Simulation summary

Calculations on Ta₅Fe (110) in #123 (slab thickness = 9.0 Å) with BEEF-vdW yield a calculated band gap of 0.00 eV.

Calculations on CuAl4 in R-3m with OFR2 yield a calculated band gap of 0.00 eV.

Calculations on ZrPdIn₂ (001) in #63 (slab thickness = 10.4 Å) with HSE06 yield a calculated band gap of 0.00 eV.

With r2SCAN, we obtain for CeCu₂Si₂ (100) in #139 (slab thickness = 4.0 Å) a calculated band gap of 0.00 eV. Measurements on bulk CeCu2Si2 (I4/mmm) find a band gap of 0 eV (a metal, no gap).

With r2SCAN, we obtain for ScIrCoGa (110) in #216 (slab thickness = 10.7 Å) (remark: doubtful) a calculated band gap of 0.00 eV.

With HSE06, we obtain for LiBaSb in P4/nmm a calculated band gap of 0.75 eV.

Calculations on elpasolite Cs₂AgBiBr₆ with LDA yield a calculated band gap of 1.11 eV. When Cs2AgBiBr6 (Fm-3m) is measured, the band gap is 2.19 eV (double perovskite).

Calculations on a (10-10) film of Zr3C2N (about 8 Å thick ({211} on the underlying cubic axes), with O for the outermost C) with HSE06 yield a calculated band gap of 0.00 eV.

Calculations on the (110) surface of VPd in P4/mmm (5.6 Å film) with PBEsol yield a calculated band gap of 0.00 eV.

With r2SCAN, we obtain for Cs₂BiF₆ (101̄0) in #164 (slab thickness = 11.2 Å) a calculated band gap of 0.00 eV.

With HSE06, we obtain for YbPb₃ (111) in #221 (slab thickness = 5.6 Å) a calculated band gap of 0.00 eV. In the lab, bulk YbPb3 (L1_2, Pm-3m) shows a band gap of 0 eV (a metal, no gap).

Calculations on Sr₄IrPd (001) in #15 (slab thickness = 6.4 Å) with r2SCAN yield a calculated band gap of 0.00 eV.

Calculations on Nb₃VS₁₂ in #1 with HSE06+D3(BJ) yield a calculated band gap of 0.97 eV.

With HSE06, we obtain for the (100) surface of Y2Mo2Ge2C in C2/m (13.7 Å film) a calculated band gap of 0.00 eV.

With BEEF-vdW, we obtain for ordered Cs₀.₅K₀.₂₅Rb₀.₂₅Mg₀.₅Cd₀.₅Sb in #42 a calculated band gap of 0.27 eV.

With HSE12s, we obtain for Ni₇Zn₃ in #12 a calculated band gap of 0.00 eV.